First-principles data

PET-OMat-S (machine-learned potential) gives tetragonal IrCo3Al4 [No. 123] a formation energy of -0.7 eV atom⁻¹.

hybrid DFT (HSE06) gives trigonal CsRbZnFeH6 [No. 156] a formation energy of -0.2 eV atom⁻¹.

rVV10 gives ZrTiSe4 [P2/m] (-3% uniaxial strain along [010], other dimensions held) a density of states within about 0.2 eV of the Fermi energy of 0.227 states/eV per atom, a strain energy Es of 7.815 meV per atom and a uniaxial stress σ (positive in tension) of -3.349 GPa.

WC predicts that triclinic ZnGa2S2TeSe [No. 1] has a calculated energy band gap of 1.4 eV.

DFT (r2SCAN) gives YAgSeTe [R-3m] (on the lattice of LaAgSeTe) an electron effective mass m* of 0.60 mₑ.

r2SCAN+D3(BJ) gives triclinic C16H4Cl4N4 [No. 2] (pressure: 1.5 GPa) an electron effective mass m* of 1.77 mₑ.

MVS predicts that Ba2RuBiO6 [Fm-3m] (remark: not the ground state) has a total magnetic moment per atom of 0.3 μB/atom.

DFT (PBEsol) predicts that tetragonal Ti8CoPd3 [No. 123] (biaxially strained by +3% in the (110) plane) has a density of states within about 0.4 eV of the Fermi energy of 0.873 states/eV per atom, a spin polarization near the Fermi level of -0.48 %, a strain energy Es of 17.04 meV per atom and a mean in-plane stress σ∥ (positive = tensile) of 5.941 GPa.

r2SCAN+SOC predicts that Cu2B2S2TeSe [C2] has a calculated minimum direct energy gap of 1.504 eV.

DFT (r2SCAN) predicts that cubic IrAg7 [No. 225] (pressure: 6 GPa) has a cell volume per atom of 16 Å3/atom.

DFT (r2SCAN) predicts that monoclinic PtAuIn3 [No. 10] has a density of states within about 0.2 eV of the Fermi energy of 0.289 states/eV per atom.

MS2 predicts that monoclinic Mg2TaN3 [No. 15] (remark: doubtful: it includes the strain energy of another functional's geometry) has a formation energy of -1.1 eV atom⁻¹.

r2SCAN-L gives Ba2Au3In4Ga [P-4m2] (-1% biaxial strain in the (100) plane) a density of states within about 0.2 eV of the Fermi energy of 0.537 states/eV per atom.

DFT (PBEsol) gives A15 V3Pb (remark: without LO-TO splitting) a highest-frequency Γ mode without LO–TO splitting of 241 cm-1.

PBEsol+DMFT predicts that tetragonal MnMoS4Cl [No. 129] has a max. long-lived d moment (PM state) of 4.139 Bohr magnetons and a largest instantaneous d-shell magnetic moment of 4.245 Bohr magnetons.

PBEsol+DMFT predicts that B19 TiPt [No. 51] (+4.5% axial strain in the [010] direction) has a max. long-lived d moment (PM state) of 0.266 Bohr magnetons, a largest instantaneous d-shell magnetic moment of 1.621 Bohr magnetons and a quasiparticle mass renormalisation of 1.223.

r2SCAN+D3(BJ) predicts that monoclinic TeBr3 [No. 8] (remark: doubtful) has a harmonic average of the effective mass of holes over crystal directions of 2.567 mₑ.

DFT (r2SCAN) predicts that KCuMnCl6 [P312] (remark: doubtful) has a unit cell dimension c of 6.885 Å.

hybrid DFT (HSE06) predicts that orthorhombic MnIr3 [No. 63] has a density of states within about 0.4 eV of the Fermi energy of 0.631 states/eV per atom and a maximum local spin moment of 3.815 Bohr magnetons.

DFT (r2SCAN) predicts that orthorhombic ScBiO4 [No. 65] (biaxially strained by -0.5% in the (010) plane) has a cell volume per atom of 13 Å3/atom.

hybrid DFT (HSE06) gives tetragonal Ca2GaNbO6 [No. 87] (lattice parameters set to Sr2GaNbO6 values) a mean nearest-neighbour distance of 2.088 Å and an avg. NN distance at the Ca site (12 neighbors) of 2.797 Å.

r2SCAN+rVV10 predicts that monoclinic C2F6Zn [No. 14] (pressure: 2 GPa) (remark: doubtful) has an electron effective mass m* of 2.08 mₑ.

hybrid DFT (HSE06) gives orthorhombic WInO4 [No. 65] (-2% axial strain in the [010] direction) a calculated energy band gap of 0.0 eV.

PET-OMat-S (machine-learned potential) gives wurtzite HgSe a cell volume per atom of 31 Å3/atom. Experiment gives HgSe (F-43m) a volume of 28.15 Å³/atom (diffraction).